Computed values

CdScInO₄ (cadmium scandium indium oxide) (No. 160) (-1.5% uniaxial strain along [0001]) was studied in DFT-PBE, where its volume equals 14 Å³/atom.
Within SevenNet-0 (machine-learned potential), zirconium silicate (ZrSiO₄) (No. 216) is found to have a volume of 24 Å³/atom. In experiments on ZrSiO4 (I41/amd), the volume is 10.90 Å³/atom (diffraction).
Within MEAM (force field), Co₂Cu₃ intermetallic (No. 166) (+1% biaxial strain in the (0001) plane) is found to have a volume of 12 Å³/atom.
PdFeTe₂Se₂ (No. 10) was studied in PET-OMat-S (machine-learned potential) (remark: doubtful: it relaxed to a cell whose proportions differ from the given one's by over 8%), where its volume equals 23 Å³/atom.
Within PBE+U, double perovskite Sm₂CoMnO₆ is found to have a volume of 12 Å³/atom.
Within rev-vdW-DF2, ordered GeS₀.₅Se₁.₅ (No. 156) is found to have a volume of 23 Å³/atom.
B2 ZnY (No. 221) was studied in PET-OMat-S (machine-learned potential), where its volume equals 23 Å³/atom. As measured, ZnY (Pm-3m) has a volume of 22.90 Å³/atom (diffraction).
PbTa2O6 (Pnma) (-0.8% uniaxial strain along [001]) was studied in DFT-PBEsol, where its volume equals 13 Å³/atom.
Within DFT-PBEsol, CoCu₃ intermetallic (No. 47) (+3% biaxial strain in the (001) plane) is found to have a volume of 12 Å³/atom.
Sr2CaZr2O7 (I4mm) was studied in SevenNet-0 (machine-learned potential), where its volume equals 15 Å³/atom.
Within DFT (LDA), Rb2Ge2Cl3Br3 (P-4m2) is found to have a volume of 29 Å³/atom.
ordered SnS₀.₅Se₀.₅ (No. 38) (-1.5% biaxial strain in the (001) plane) was studied in rev-vdW-DF2, where its volume equals 25 Å³/atom.